{"compound": "CH2ClF", "space_group": "P2_1, monoclinic", "system": "at p = 4 GPa", "method": "HSE06+D3", "calculated energy band gap [eV]": 8.10}
{"compound": "Cs2CaI2Cl2", "space_group": "I4/mmm", "method": "DD-RSH-CAM", "calculated energy band gap [eV]": 6.78}
{"compound": "Hg2Te2Se3S", "space_group": "Cm, monoclinic", "system": "biaxial ε_∥ = +1.5%, (001) plane", "method": "rVV10", "remark": "doubtful: the gap is so narrow that the bands may be crossed or inverted", "calculated energy band gap [eV]": 0.14}
{"compound": "LaCO3F", "space_group": "P-62m, hexagonal", "method": "r²SCAN", "calculated energy band gap [eV]": 4.85}
{"compound": "AlBP2", "space_group": "R3m, rhombohedral", "method": "mBEEF", "calculated energy band gap [eV]": 1.06}
{"compound": "HfSnTe4", "space_group": "I-4", "method": "MS2", "calculated energy band gap [eV]": 0.46}
{"compound": "InSb-I", "lab value": "band gap 0.18 eV (sphalerite, at Γ)", "method": "HSE06", "calculated energy band gap [eV]": 0.30}
{"compound": "ScCu2Zn", "space_group": "Fm-3m, cubic", "system": "keeping the ScAu2Zn lattice", "method": "HSE06", "calculated energy band gap [eV]": 0.00}
{"compound": "Zn4SSe3", "space_group": "P-4m2", "method": "HSE06", "calculated energy band gap [eV]": 2.59}
{"compound": "NiAgIn4", "space_group": "P4/mmm, tetragonal", "method": "WC+SOC", "calculated energy band gap [eV]": 0.00}
{"compound": "HfNb3Ti2N6", "space_group": "P3m1, trigonal", "system": "keeping the HfNb3V2N6 lattice", "method": "HSE06", "calculated energy band gap [eV]": 0.00}
{"compound": "Zr4AlB7", "space_group": "P-6m2", "method": "PBEsol", "calculated energy band gap [eV]": 0.00}
{"compound": "Si2S3O", "space_group": "C2, monoclinic", "system": "biaxial ε_∥ = +2%, (010) plane", "method": "HSE12s", "calculated energy band gap [eV]": 4.55}
{"compound": "NaTaN2", "space_group": "R-3m, rhombohedral", "method": "HSE06@PBE", "calculated energy band gap [eV]": 2.34}
{"compound": "GaBP2", "space_group": "R3m, rhombohedral", "system": "biaxial ε_∥ = +2%, (0001) plane", "method": "HSE06", "calculated energy band gap [eV]": 1.42}
{"compound": "Mg2Rh2P", "space_group": "P4/mbm, tetragonal", "method": "HSE06", "calculated energy band gap [eV]": 0.00}
{"compound": "HfZrZnIn", "space_group": "I4/mmm, tetragonal", "method": "HSE06", "calculated energy band gap [eV]": 0.00}
{"compound": "ZnHg3S3Se", "space_group": "R3m, rhombohedral", "method": "GAM", "calculated energy band gap [eV]": 0.00}
{"compound": "ordered Sn0.5Ge0.5O", "space_group": "P4/nmm, tetragonal", "method": "HISS", "calculated energy band gap [eV]": 1.54}
{"compound": "NiAs-type ScTe", "system": "biaxial ε_∥ = -1%, (11-20) plane", "method": "HISS", "calculated energy band gap [eV]": 0.00}
{"compound": "SrZnO2", "space_group": "R-3m", "lab value": "SrZnO2 (Pnma): band gap 3.95 eV (nanostructure, optical absorption edge)", "method": "PBEsol+D3(BJ)", "calculated energy band gap [eV]": 2.16}
{"compound": "solid hydrogen peroxide (HO)", "space_group": "P41212", "system": "at 6 GPa", "method": "DD-RSH-CAM", "calculated energy band gap [eV]": 10.94}
{"compound": "In7PAs6", "space_group": "R3m", "system": "-2% uniaxial strain along [11-20]", "method": "SCAN+rVV10", "calculated energy band gap [eV]": 0.00}
{"compound": "WHfS3Se", "space_group": "P3m1, trigonal", "method": "r2SCAN+rVV10+SOC", "calculated energy band gap [eV]": 0.00}